DD-r²SCANH gives CsBrF6 (R-3m) a calculated minimum direct energy gap of 7.852 eV. r2SCAN predicts that orthorhombic Fe5PdPt4 (Pmmm) has a density of states N(E) averaged over approximately EF ± 0.2 eV of 0.579 states/eV per atom, a spin polarization near EF of -49.31 % and a maximum spin magnetic moment on a single atom of 3.195 μ_B. r²SCAN+SOC predicts that Nb3Ru3Ga2 (R3m) has a cell volume per atom of 15 Å³ per atom. r2SCAN predicts that TiMoSiC3 (P3m1) has a cell parameter a of 3.279 angstrom, a length of lattice vector c of 15.62 angstrom, a crystal density of 4.749 g cm⁻³ and an avg. NN distance rNN of 1.954 angstrom. r2SCAN gives tetragonal AgZn8 (I4/mmm) a cell volume per atom of 15 Å³ per atom. HSE06 gives InGaSe2 (P4/mmm) a density of states N(E) averaged over approximately EF ± 0.2 eV of 0.336 states/eV per atom and an avg. Fermi velocity vF of 9.132 10⁵ m/s. mBJ gives Sr3SnHf2O9 (P4/mmm) (at 1.5 GPa) a directionally averaged hole effective mass (harmonic mean) of 1.587 m_e. r2SCAN gives cubic AuSbSn (P213) (+1% biaxial strain in the (001) plane) a crystal density of 9.585 g cm⁻³, an avg. NN distance rNN of 2.782 angstrom, a shortest center-to-vertex distance in the Sb coordination polyhedron of 2.780 angstrom, a longest Sb bond length in the first coordination shell of 2.887 angstrom and a (001) out-of-plane strain of -0.643 %. r²SCAN+rVV10 gives cubic Au3V (Pm-3m) a cell volume per atom of 17 Å³ per atom. HLE17 gives orthorhombic Cd3PbSeTe3 (Pmm2) (+1% biaxial strain in the (001) plane) a conduction-band effective mass of 0.46 m_e. HSE06 gives KMnVF6 (P312) (-2% biaxial strain in the (0001) plane) a maximum spin magnetic moment on a single atom of 4.645 μ_B, a strain energy per atom of 4.222 meV per atom and an average in-plane normal stress (+ tensile, − compressive) of -1.915 GPa. PBEsol predicts that orthorhombic AsCu3S4 (Pmm2) (remark: doubtful: it relaxed to a cell whose proportions differ from the given one's by over 8%) has a cell volume per atom of 18 Å³ per atom. Experiment gives AsCu3S4 (Pmn21) a volume of 18.46 Å³/atom (diffraction). DSH gives orthorhombic C2H6Cl5TaTe (Cmc21) a calculated band gap of 4.0 eV. RPA@PBEsol predicts that rhombohedral Fe6Si (R-3m) (no spin) (remark: doubtful: it includes the strain energy of another functional's geometry) has a ΔE relative to the FM-initialized calculation of 456.2 meV per Fe atom. LDA predicts that monoclinic CdIn2Te2 (P21/m) has a density of states N(E) averaged over approximately EF ± 0.2 eV of 0.361 states/eV per atom. PBEsol gives rhombohedral Ni9ScY2 (R-3m) (at 6 GPa) a volume change of -3.554 %. PBEsol gives C14H18Br2At2N2 (P-1) (at 1.5 GPa) a cell volume per atom of 11 Å³ per atom. BLYP gives cubic FeHfHg4 (F-43m) a density of states N(E) averaged over approximately EF ± 0.2 eV of 0.615 states/eV per atom, a spin polarization near EF of 1.09 % and a maximum spin magnetic moment on a single atom of 2.656 μ_B. LDA predicts that tetragonal AlCuPd2 (P4/mmm) (on the lattice of Pd2CuIn) has a density of states N(E) averaged over approximately EF ± 0.2 eV of 0.203 states/eV per atom and an avg. Fermi velocity vF of 5.717 10⁵ m/s. r²SCAN+rVV10 predicts that cubic arsenic(II) sulfide (Fm-3m) (remark: doubtful) has a density of states N(E) averaged over approximately EF ± 0.2 eV of 0.595 states/eV per atom. PBEsol predicts that monoclinic S3Se3Sn2Zn4 (Cm) has a cell volume per atom of 27 Å³ per atom. r2SCAN predicts that rhombohedral CdO3Pb (R-3) (remark: doubtful: the gap is so narrow that the bands may be inverted) has a directionally averaged hole effective mass (harmonic mean) of 2.038 m_e. LDA gives triclinic C14H6Br2O2 (P-1) (remark: doubtful) a conduction-band effective mass of 2.97 m_e. LAK predicts that orthorhombic dibismuth triselenide (Pnma) (+1.5% biaxial strain in the (001) plane) has a directionally averaged hole effective mass (harmonic mean) of 0.616 m_e. As measured, Bi2Se3 (R-3m) has a hole mass of 0.25 m_e (1e+19 carriers per cm³, density-of-states, p-type, approximate).